Simulation summary

Q: What does r2SCAN+rVV10 give for Be₅Se₄S [P3m1]?
A: The shear modulus is 59 GPa and the Young's modulus is 144 GPa.

Q: What does r2SCAN+rVV10 give for InGa₃S₄ [P6₃/mmc]?
A: The shear modulus is 20 GPa and the Young's modulus is 50 GPa.

Q: What does r2SCAN+rVV10 give for Rb₃Li₄Mg₄H₅F₁₀ [Amm2]?
A: The shear modulus is 46 GPa and the Young's modulus is 109 GPa.

Q: What does r2SCAN+rVV10 give for KMoO₃ [Pm3̄m]?
A: The shear modulus is 133 GPa and the Young's modulus is 330 GPa.

Q: What does r2SCAN+U give for Cu₂TiO₄ [I4₁/amd]?
A: The shear modulus is 49 GPa and the Young's modulus is 128 GPa.

Q: What does r2SCAN give for HfO₂ [Pnma]?
A: The shear modulus is 95 GPa and the Young's modulus is 243 GPa.
When HfO2 (P21/c) is measured, the shear modulus is 109.2 GPa (powder, sonic resonance at room temperature). When HfO2 (phase not stated) is measured, the Young's modulus is 220 GPa.

Task: estimate the r2SCAN result for ZrVGe [I4/mmm].
Answer: shear modulus 85 GPa and Young's modulus 211 GPa

Q: What does r2SCAN+rVV10 give for Pb7Sb2F20 [C2/m]?
A: The shear modulus is 22 GPa and the Young's modulus is 60 GPa.

Q: What does r2SCAN give for KNaTa₂Si₄O₁₄ [Pc]?
A: The shear modulus is 60 GPa and the Young's modulus is 147 GPa.

Task: estimate the PBEsol result for MgBe3 [Pm-3m].
Answer: shear modulus 49 GPa and Young's modulus 123 GPa

Task: estimate the r2SCAN result for CaP [P6̄2m].
Answer: shear modulus 36 GPa and Young's modulus 90 GPa

Task: estimate the r2SCAN result for GaAl5 [P63/mmc].
Answer: shear modulus 26 GPa and Young's modulus 72 GPa

Task: estimate the r2SCAN+D4 result for SeS [P3₂21].
Answer: shear modulus 9 GPa and Young's modulus 22 GPa

Q: What does r2SCAN give for NiSb₂ [Pnnm]?
A: The shear modulus is 49 GPa and the Young's modulus is 126 GPa.

Task: estimate the r2SCAN result for HfIr3H [Pm-3m].
Answer: shear modulus 180 GPa and Young's modulus 450 GPa

Task: estimate the r2SCAN+U result for TiO [P6₃/mmc].
Answer: shear modulus 150 GPa and Young's modulus 343 GPa